Simulation summary

PBEsol+D3(BJ) gives GaAlAsSb [P3m1, trigonal] (external pressure of 1 GPa) a V/N of 24.6 Å^3/atom. LDA gives VMoN2 [P-6m2, hexagonal] a V/N of 9.0 Å^3/atom. PBEsol predicts that BaPSe3 [P21/c] (on the lattice of BaPS3) has a calculated direct gap Eg,dir of 2.004 eV. PBEsol gives Ba2Fe4P3Br3 [Amm2, orthorhombic] a calculated bandgap of 0.00 eV. PBEsol gives CsCdBr3 [P63/mmc] a V/N of 33.7 Å^3/atom. When CsCdBr3 (P63mc) is measured, the volume is 34.87 Å³/atom (293 K, diffraction). PBEsol predicts that MnFeCo [P3m1, trigonal] has a heat of formation of 0.03 eV/atom. PBE0 gives ordered Rb0.5K0.5Cl [P4/mmm, tetragonal] ([001] axis strained uniaxially by -1.6%) a calculated direct gap Eg,dir of 7.004 eV. PBEsol predicts that ordered Ta0.375Nb0.625N [P3m1, trigonal] (under biaxial strain of -1.6% in the (0001) plane) has a V/N of 10.4 Å^3/atom. PET-OMat-S (machine-learned potential) gives TiFeCoPt [P4mm] a heat of formation of -0.37 eV/atom. optB88-vdW predicts that HfTi4N5 [Immm] (at 2 GPa) has a V/N of 10.0 Å^3/atom. PBEsol predicts that PdPtTe2 [P-3m1, trigonal] (external pressure of 4 GPa) has a unit-cell parameter a of 4.163 angstrom, a c-axis lattice parameter of 5.548 angstrom, a theoretical density of 11.10 g/cc, an average nearest-neighbor distance ⟨dNN⟩ of 2.764 angstrom, a shortest Pd nearest-neighbour distance of 2.774 angstrom and a distance from palladium to the furthest atom in its first coordination sphere of 2.789 angstrom. PBE predicts that AsTaTe4 [Cmmm, orthorhombic] (external pressure of 0.5 GPa) has an electronic density of states near the Fermi level (within about 0.2 eV) of 0.398 states/eV per atom. HSE06@PBE predicts that ordered Cd0.5Zn0.5Te [R3m, rhombohedral] (under biaxial strain of -1.5% in the (0001) plane) has a calculated direct gap Eg,dir of 1.582 eV. GFN1-xTB (tight binding) predicts that GeSi9 [R3m] (-1.5% biaxial strain in the (0001) plane) has a V/N of 21.7 Å^3/atom. SevenNet-l3i5 (machine-learned potential) gives Pt2NiAg2Cu7 [Pmm2, orthorhombic] (under biaxial strain of +1% in the (001) plane) an energy difference ΔE with respect to the unstrained lattice of 1.168 meV per atom and a ⟨σ∥⟩ (tension positive) of 1.349 GPa. LDA gives PbCdSeTe [R3m] a heat of formation of -0.38 eV/atom.